Compound  Symmetry  Case  Theory  Result  observed
HgF2  Pnma  -  DFT (r2SCAN)  a-axis length 5.983 Å; b-axis length 3.656 Å; length of lattice vector c 7.110 Å; ρ_calc 10.19 g/cm3; mean NN distance 2.324 Å; average distance from Hg to its 7 nearest neighbors 2.385 Å  -
RhPdNi2Ge2  P4mm  -  DFT (r2SCAN)  a-axis length 3.559 Å; length of lattice vector c 6.237 Å; ρ_calc 9.922 g/cm3; mean NN distance 2.391 Å  -
Kr  P6_3/mmc  P = 3 GPa  HSE06+D3  a-axis length 3.685 Å; length of lattice vector c 6.017 Å; ρ_calc 3.933 g/cm3; mean NN distance 3.685 Å; shortest bond length from Kr to its first coordination sphere 3.685 Å; largest Kr–ligand distance in the first coordination shell 3.685 Å  Kr (P63/mmc): a = 4 Å (film, 26 K); Kr (fcc, Fm-3m) at ambient pressure: density = 3.09 g/cm³
Hg4Zn2S3Se3  P3m1  -2.25% (0001) biaxial strain  DFT (r2SCAN)  a-axis length 4.038 Å; length of lattice vector c 21.03 Å; ρ_calc 7.082 g/cm3; mean NN distance 2.480 Å; shortest bond length from S to its first coordination sphere 2.310 Å; largest S–ligand distance in the first coordination shell 2.551 Å  -
MgTe  F-43m  -2% biaxial strain in the (111) plane  DFT (r2SCAN)  a-axis length 6.410 Å; ρ_calc 3.834 g/cm3; mean NN distance 2.771 Å; shortest bond length from Te to its first coordination sphere 2.771 Å; largest Te–ligand distance in the first coordination shell 2.791 Å; out-of-plane strain ε_⊥ for the (111) orientation 1.547 %  unstrained MgTe (wurtzite, P63mc): density = 3.85 g/cm³; unstrained MgTe (zincblende, F-43m): a = 6.42 Å
BaCuBSe3  C2/m  P = 4 GPa  hybrid DFT (HSE06)  a-axis length 11.46 Å; b-axis length 6.777 Å; length of lattice vector c 7.907 Å; ρ_calc 5.515 g/cm3; mean NN distance 2.213 Å; shortest bond length from Ba to its first coordination sphere 3.239 Å  -
MoC  Cmcm  P = 4 GPa  DFT (r2SCAN)  a-axis length 3.014 Å; b-axis length 9.756 Å; length of lattice vector c 2.978 Å; ρ_calc 8.187 g/cm3; mean NN distance 2.124 Å; shortest bond length from Mo to its first coordination sphere 2.124 Å  MoC (phase not stated) at ambient pressure: density = 9.2 g/cm³
ordered W0.5Mo0.5Si2  P4/nmm  -  DFT (r2SCAN)  a-axis length 3.206 Å; length of lattice vector c 15.62 Å; ρ_calc 8.108 g/cm3; mean NN distance 2.588 Å  -
NiPtAg2O4  P2/m  +3% strain applied along the [010] axis  hybrid DFT (HSE06)  a-axis length 6.170 Å; b-axis length 3.019 Å; length of lattice vector c 6.317 Å; ρ_calc 8.486 g/cm3; mean NN distance 2.005 Å; shortest bond length from Ni to its first coordination sphere 1.915 Å  -
Mn2CoSn  F-43m  -2.4% uniaxial strain along [111]  DFT (r2SCAN)  a-axis length 6.180 Å; ρ_calc 8.098 g/cm3; mean NN distance 2.602 Å; shortest bond length from Sn to its first coordination sphere 2.630 Å; largest Sn–ligand distance in the first coordination shell 2.691 Å; average transverse strain 0.598 %  unstrained Mn2CoSn (F-43m): a = 6.059 Å (polycrystal, powder XRD)
Pb3SnS4  Amm2  -  r2SCAN+rVV10  a-axis length 8.405 Å; b-axis length 4.113 Å; length of lattice vector c 11.71 Å; ρ_calc 7.127 g/cm3; mean NN distance 2.658 Å; shortest bond length from Pb to its first coordination sphere 2.670 Å  -
CsCl2  I4/mmm  -  DFT (r2SCAN)  a-axis length 4.775 Å; length of lattice vector c 20.76 Å; ρ_calc 2.860 g/cm3; mean NN distance 2.792 Å  -
LuWO4  P2/c  -  DFT (r2SCAN)  a-axis length 5.049 Å; b-axis length 5.501 Å; length of lattice vector c 5.142 Å; ρ_calc 9.927 g/cm3; mean NN distance 1.955 Å; conventional unit-cell parameter β 97.93 deg  -
ordered Sc0.25In0.25Al0.5N  C2/m  +2% (001) biaxial strain  DFT (r2SCAN)  a-axis length 10.42 Å; b-axis length 3.124 Å; length of lattice vector c 5.209 Å; ρ_calc 5.380 g/cm3; mean NN distance 2.082 Å; shortest bond length from Al to its first coordination sphere 2.027 Å  -
IrCu8  I4/mmm  +1.5% strain applied along the [110] axis  DFT (r2SCAN)  a-axis length 7.656 Å; length of lattice vector c 3.638 Å; ρ_calc 10.91 g/cm3; mean NN distance 2.520 Å; shortest bond length from Ir to its first coordination sphere 2.571 Å; largest Ir–ligand distance in the first coordination shell 2.595 Å  -
CsNdS2  P63/mmc  at 3 GPa  DFT (PBEsol)  a-axis length 4.067 Å; length of lattice vector c 15.50 Å; ρ_calc 5.104 g/cm3; mean NN distance 2.917 Å; shortest bond length from S to its first coordination sphere 2.768 Å; largest S–ligand distance in the first coordination shell 2.768 Å  CsNdS2 (P63/mmc) at ambient pressure: a = 4.205 Å
AlTe  C2/m  -  DFT (r2SCAN)  a-axis length 7.153 Å; b-axis length 4.136 Å; length of lattice vector c 4.134 Å; ρ_calc 5.141 g/cm3; mean NN distance 2.920 Å; average distance from Te to its 6 nearest neighbors 2.923 Å  -
r-BN  -  +1.5% strain applied along the [11-20] axis  r2SCAN+rVV10  a-axis length 2.505 Å; length of lattice vector c 9.683 Å; ρ_calc 2.328 g/cm3; mean NN distance 1.445 Å; shortest bond length from B to its first coordination sphere 1.445 Å; largest B–ligand distance in the first coordination shell 1.457 Å  unstrained BN (r-BN, R3m): a = 2.504, c = 10 Å (298 K, X-ray structural analysis), density = 2.29 g/cm³
SrCu2O3  Pmmn  -1.5% strain applied along the [001] axis  DFT (PBEsol)  a-axis length 3.914 Å; b-axis length 11.45 Å; length of lattice vector c 3.441 Å; ρ_calc 5.660 g/cm3; mean NN distance 2.004 Å; shortest bond length from Sr to its first coordination sphere 2.600 Å  -
CsTlCu2Br3Cl  P1  -1.2% (001) biaxial strain  DFT (r2SCAN)  a-axis length 6.669 Å; b-axis length 6.960 Å; length of lattice vector c 7.221 Å; ρ_calc 4.545 g/cm3; mean NN distance 2.473 Å; shortest bond length from Cl to its first coordination sphere 2.125 Å  -
Mg6LaSc  P4/mmm  -  DFT (r2SCAN)  a-axis length 5.163 Å; length of lattice vector c 7.362 Å; ρ_calc 2.790 g/cm3; mean NN distance 3.132 Å  -
SrPbTeO6  P312  -  DFT (r2SCAN)  a-axis length 5.460 Å; length of lattice vector c 5.318 Å; ρ_calc 6.269 g/cm3; mean NN distance 2.034 Å; shortest bond length from Sr to its first coordination sphere 2.554 Å; largest Sr–ligand distance in the first coordination shell 2.554 Å  -
Ba2LaNbO6  C2/m  +1% uniaxial strain along [100]  hybrid DFT (HSE06)  a-axis length 10.60 Å; b-axis length 6.070 Å; length of lattice vector c 6.156 Å; ρ_calc 6.209 g/cm3; mean NN distance 2.172 Å; shortest bond length from La to its first coordination sphere 2.379 Å  -
WC-type ZrS  P-6m2  -  DFT (r2SCAN)  a-axis length 3.456 Å; length of lattice vector c 3.462 Å; ρ_calc 5.718 g/cm3; mean NN distance 2.641 Å; shortest bond length from S to its first coordination sphere 2.641 Å; largest S–ligand distance in the first coordination shell 2.641 Å  a = 3.446, c = 3.445 Å (powder)